Simulation summary

Nb₄Sn₃ intermetallic [I4/mmm] / mBEEF (remark: doubtful: it includes the strain energy of another functional's geometry) / ΔHf: -0.18 eV atom⁻¹
Ba₂MoO₄ (barium molybdenum oxide) [I4/mmm] / HSE (remark: doubtful: it includes the strain energy of another functional's geometry) / ΔHf: -2.41 eV atom⁻¹
Sr₃PbGe₂Se₈ [C2] / PET-OMAD-S (machine-learned potential) / ΔHf: -1.08 eV atom⁻¹
MnW₃Fe₂B₄ (manganese tungsten iron boride) [Amm2] / SevenNet-l3i5 (machine-learned potential) / ΔHf: -0.38 eV atom⁻¹
magnesium orthogermanate [Fddd] / MACE-MPA-0+D3(BJ) (machine-learned potential) / ΔHf: -2.47 eV atom⁻¹
BaRh₂Sb (barium rhodium antimonide) [R3̄m] / MACE-MPA-0 (machine-learned potential) / ΔHf: -0.53 eV atom⁻¹
ZnHg₇Se₄Te₄ [P3m1] / PET-OMAD-S+D3(BJ) (machine-learned potential) / ΔHf: -0.11 eV atom⁻¹
SnPb5SeTe5 [Pm] / GGA-PBEsol / ΔHf: -0.38 eV atom⁻¹
ZrTi₂WC₄ (zirconium titanium tungsten carbide) [C2/m] / DFT-LDA (remark: doubtful: it includes the strain energy of another functional's geometry) / ΔHf: -0.70 eV atom⁻¹
Hf6CoIn2 [P-62m] / PET-OMat-S (machine-learned potential) / ΔHf: -0.22 eV atom⁻¹
RbAu₂AsS₄ [I222] / GGA-PBEsol / ΔHf: -0.34 eV atom⁻¹
Pd3Se4 [C2/m] / rev-vdW-DF2 (remark: doubtful: it includes the strain energy of another functional's geometry) / ΔHf: -0.28 eV atom⁻¹
AgSb₃ (silver antimonide) [R3̄m] / r²SCAN+D3(BJ) (remark: doubtful: it includes the strain energy of another functional's geometry) / ΔHf: 0.12 eV atom⁻¹
Co₃Ag₂ intermetallic [P3m1] / PET-OMat-S (machine-learned potential) / ΔHf: 0.25 eV atom⁻¹
H₃GaNF₃ [Aem2] / PBEsol+D3(BJ) / ΔHf: -1.74 eV atom⁻¹
Ag₄TeO₄S [P2₁3] / r²SCAN+D3(BJ) / ΔHf: -0.77 eV atom⁻¹
beta-Mn-type Mo₃Al₂C / r²SCAN+D3(BJ)-ATM / ΔHf: -0.22 eV atom⁻¹
Ba₂RhNi₂ intermetallic [R3̄m] / optB86b-vdW (remark: doubtful: it includes the strain energy of another functional's geometry) / ΔHf: -0.13 eV atom⁻¹
CaMg₂Ir intermetallic [Cmcm] / HSE (remark: doubtful: it includes the strain energy of another functional's geometry) / ΔHf: -0.36 eV atom⁻¹
ZrSnS₄ (zirconium tin sulfide) [Cm], 2D sheet, 1-layer / TM (remark: doubtful: it includes the strain energy of another functional's geometry) / ΔHf: -1.02 eV atom⁻¹
AgIn4 [I4/m] / GGA-PBEsol / ΔHf: 0.04 eV atom⁻¹
lanthanum diphosphide [Cc] / SevenNet-0+D3(BJ) (machine-learned potential) / ΔHf: -1.15 eV atom⁻¹
Ir₂Cu₃Al₃ intermetallic [P3m1] / r²SCAN+SOC (remark: doubtful: it includes the strain energy of another functional's geometry) / ΔHf: -0.39 eV atom⁻¹
PtSi [I4/mcm] / DFT-LDA (remark: doubtful: it includes the strain energy of another functional's geometry) / ΔHf: -0.56 eV atom⁻¹ [expt.: PtSi (Pnma): formation enthalpy = -120 kJ/mol (298.15 K)]